tetragonal MnTiSr₂O₆ (P4/mmm, no. 123) was studied in DFT (PBEsol), where its enthalpy of formation equals -2.84 eV/atom.

Within LAK, trigonal Ga₂In₆Se₅S₃ (P3m1, no. 156) (remark: doubtful: it includes the strain energy of another functional's geometry) is found to have an enthalpy of formation of -0.73 eV/atom.

A 2D form of SnTi₂S₃Se₃ was studied in SevenNet-l3i5 (machine-learned potential), where its enthalpy of formation equals -0.91 eV/atom.

Ta3NbV2N6 (P3) was studied in DFT (PBE), where its enthalpy of formation equals -1.11 eV/atom.

monoclinic InSc₂Y₃N₆ (Cm, no. 8) was studied in DFT (PBE) (remark: doubtful: it includes the strain energy of another functional's geometry), where its enthalpy of formation equals -1.40 eV/atom.

tetragonal Ti₄CN₃ (P4/mmm, no. 123) was studied in DFT (PBE), where its enthalpy of formation equals -1.55 eV/atom.

Within PET-OMat-S (machine-learned potential), MoReS4 (Cm) (remark: doubtful: it includes the strain energy of another functional's geometry) is found to have an enthalpy of formation of -0.59 eV/atom.

orthorhombic ordered InP₀.₅As₀.₅ (Pmn2₁, no. 31) was studied in r²SCAN+D3(BJ) (remark: doubtful: it includes the strain energy of another functional's geometry), where its enthalpy of formation equals -0.35 eV/atom.

RbAlO2 (Pna21) was studied in SevenNet-0 (machine-learned potential), where its enthalpy of formation equals -2.57 eV/atom.

orthorhombic NbTaZr₂N₄ (Pmm2, no. 25) was studied in DFT (r2SCAN), where its enthalpy of formation equals -1.62 eV/atom.

trigonal Ti₂HfN₃ (P-3m1, no. 164) was studied in PET-OMAD-S (machine-learned potential), where its enthalpy of formation equals -1.93 eV/atom.

Within DFT (PBEsol), D023 Al₃Hf (I4/mmm, no. 139) (remark: doubtful: it includes the strain energy of another functional's geometry) is found to have an enthalpy of formation of -0.41 eV/atom. Experiment gives it a formation enthalpy of -148 kJ/mol (powder, 300 K, high-temperature direct drop calorimetry).

Within DFT (PBE), trigonal SnGa₂Pt₉ (P-3m1, no. 164) (remark: doubtful: it includes the strain energy of another functional's geometry) is found to have an enthalpy of formation of -0.38 eV/atom.

A 2D form of Bi2Te3-type In₂Te₃ (1 layer thick) was studied in PBE+D3(BJ), where its enthalpy of formation equals -0.15 eV/atom.

Within DFT (PBE), AlGaIn2O6 (R3) is found to have an enthalpy of formation of -1.89 eV/atom.

Within DFT (PBE), hexagonal ordered Hf₀.₅Zr₀.₅ (P-6m2, no. 187) is found to have an enthalpy of formation of 0.00 eV/atom.

SrCaZn4P4 (C2/m) was studied in DFT (PBE) (remark: doubtful: it includes the strain energy of another functional's geometry), where its enthalpy of formation equals -0.72 eV/atom.

Mg3La3TlGa2 (P-6) was studied in DFT (PBEsol) (remark: doubtful: it includes the strain energy of another functional's geometry), where its enthalpy of formation equals -0.46 eV/atom.

Within DFT (PBEsol), Cd2SSe (P63mc) is found to have an enthalpy of formation of -0.58 eV/atom.

Within PET-OMat-S (machine-learned potential), a 2D form of monoclinic SnNbS₄ (C2/m, no. 12) (1 layer thick) (remark: doubtful: it includes the strain energy of another functional's geometry) is found to have an enthalpy of formation of -0.63 eV/atom.

Within PBE+D3(BJ), a 2D form of orthorhombic Sb₂Se₃ (Pnma, no. 62) (1 layer thick) is found to have an enthalpy of formation of -0.14 eV/atom.

Within SevenNet-l3i5 (machine-learned potential), rhombohedral PtTe (R-3m, no. 166) (remark: doubtful: it includes the strain energy of another functional's geometry) is found to have an enthalpy of formation of -0.36 eV/atom.

triclinic Sn₃Li₄GeN₄O₄ (P1, no. 1) was studied in DFT (PBEsol), where its enthalpy of formation equals -1.07 eV/atom.

Within PBE+D3(BJ), a 2D form of monoclinic NbOI₂ (C2, no. 5) (1 layer thick) is found to have an enthalpy of formation of -1.44 eV/atom.